Computed values

Crystal; Symmetry; Case; Theory; Remark; Result; experiment
Al2PAs; P-4m2, No. 115; -; DFT-PBEsol; -; Debye temperature from elastic wave velocities 442.7 K; -
MgHgZn2Te4; P-4m2; -; DFT-PBE; -; Debye temperature from elastic wave velocities 180.4 K; -
SnCdGe2N4; Cm, No. 8; -; DFT-PBEsol; -; "mass density 6.654 g cm⁻³; average distance from each atom to its closest neighbor 1.929 Å; a 8.846 Å; lattice parameter b 5.665 Å; length of lattice vector c 5.163 Å; β angle of the conventional unit cell 123.5 °"; -
GaAl2N3; P-3m1, No. 164; +1.2% (10-10) biaxial strain; DFT-PBEsol; -; "E_strain 4.398 meV per atom; ⟨σ∥⟩ (tension positive) 6.783 GPa"; -
orthorhombic CaCl2; Pnnm; -; PET-OMAD-S (machine-learned potential); -; atomic volume 27.7 Å3/atom; volume = 28.09 Å³/atom (diffraction)
hexagonal close-packed Ru; -; -; DFT-PBE; -; atomic volume 13.8 Å3/atom; volume = 13.55 Å³/atom (diffraction)
Ga2TeSe; P63mc; -; DFT (LDA); -; formation energy per atom -0.40 eV atom⁻¹; -
wurtzite BN; -; +0.5% (10-10) biaxial strain; WC; -; calculated Eg 4.99 eV; unstrained BN (h-BN, P63/mmc): band gap = 5.97 eV (approximate)
Sr2SnTiO6; P4/mmm; -; PW91; -; atomic volume 13.2 Å3/atom; -
CuPt-ordered GaAlAs2; -; -; DFT (LDA); -; atomic volume 22.4 Å3/atom; -
hexagonal InGaO3; P6_3/mmc, No. 194; -3% (11-20) biaxial strain; DFT (LDA); -; "mh* (harmonic average over directions) 1.520 m0; E_strain 18.01 meV per atom; ⟨σ∥⟩ (tension positive) -8.105 GPa"; -
SnMoSe4; P3m1, No. 156; -; PET-MAD-S 1.6 (machine-learned potential); doubtful: it includes the strain energy of another functional's geometry; formation energy per atom -0.36 eV atom⁻¹; -
Ti2Si3C5; P3m1, No. 156; -1% uniaxial strain parallel to [0001]; PET-OMat-S (machine-learned potential); -; atomic volume 11.5 Å3/atom; -
GeSi5C5Sn; P3m1, No. 156; -; rev-vdW-DF2; -; atomic volume 13.0 Å3/atom; -
Li2Ag4O3; P-3m1, No. 164; -; SevenNet-0 (machine-learned potential); -; formation energy per atom -0.46 eV atom⁻¹; -
CdGa2Se4; I-4, No. 82; at the lattice parameters of CdGa2S4; DFT-PBEsol; -; calculated Eg^dir 1.482 eV; unstrained CdGa2Se4 (I-4): smallest direct gap = 2.41 eV (direct, optical absorption)
ScGaBN3; Cm; -; MACE-MPA-0 (machine-learned potential); -; lowest ω_opt(Γ) (< 0 if imaginary) -244.1 cm-1; -
Ge2CO6; C222, No. 21; at the lattice parameters of Si2CO6; mBJ; -; calculated Eg 6.73 eV; -
Al2Mn; Fm-3m; -; PET-OMat-S (machine-learned potential); -; "longitudinal acoustic velocity (polycrystalline average) 6.406 km s⁻¹; polycrystalline shear wave velocity 3.470 km s⁻¹; Debye temperature from elastic wave velocities 446.3 K"; -
CaSnCl4; P4/nmm, No. 129; -; PET-OMAD-S (machine-learned potential); doubtful: it includes the strain energy of another functional's geometry; formation energy per atom -1.56 eV atom⁻¹; -
ScGe2SbTe5; P3m1, No. 156; -; DFT (LDA); doubtful: it includes the strain energy of another functional's geometry; formation energy per atom -0.39 eV atom⁻¹; -
Ag3IBr2; P-3m1, No. 164; -; DFT-PBE; -; formation energy per atom -0.34 eV atom⁻¹; -
CuMgAlAs2; Pmmm, No. 47; -; DFT (LDA); -; calculated Eg 0.00 eV; -
Zn2STe; R3m, No. 160; +1.5% uniaxial strain parallel to [0001]; Stillinger-Weber (force field); without LO-TO splitting; highest Γ-point phonon frequency 417 cm-1; -
In2GaAlS6; R3, No. 146; -; DFT-PBEsol; -; mh* (harmonic average over directions) 0.631 m0; -
WMoSe4; P-6m2, No. 187; (0001) in-plane biaxial strain of +1.6%, no out-of-plane cell relaxation; PBE+D3(BJ); -; "mh* (harmonic average over directions) 0.816 m0; E_strain 6.843 meV per atom; ⟨σ∥⟩ (tension positive) 3.473 GPa"; -
LuInAl2O6; Cm, No. 8; at the lattice parameters of ScInAl2O6; DFT-PBE; -; calculated Eg^dir 3.265 eV; -
MgCdGa4O8; F-43m; -1% biaxial strain in the (001) plane; DFT (LDA); -; "E_strain 1.204 meV per atom; ⟨σ∥⟩ (tension positive) -1.786 GPa"; -
HfZrO4; Pc, No. 7; -; DFT-r2SCAN; -; "a 5.069 Å; lattice parameter b 5.043 Å; length of lattice vector c 5.253 Å; mass density 8.254 g cm⁻³; average distance from each atom to its closest neighbor 2.061 Å; β angle of the conventional unit cell 90.20 °"; -
Sc2VN3; P-3m1; +3.6% uniaxial strain along [11-20]; DFT (LDA); -; atomic volume 10.0 Å3/atom; -
TiWO5; Pmn21; +0.5% biaxial strain in the (001) plane; HSEsol; -; calculated Eg 2.49 eV; -
Ti6AlSiC4; P-6m2, No. 187; (0001) in-plane biaxial strain of +3%, no out-of-plane cell relaxation; DFT-PBE; doubtful: the average over energy may be far from the value at the Fermi level itself, and can even change the other way; density of states N(E) averaged over approximately EF ± 0.4 eV 0.330 states/eV per atom; -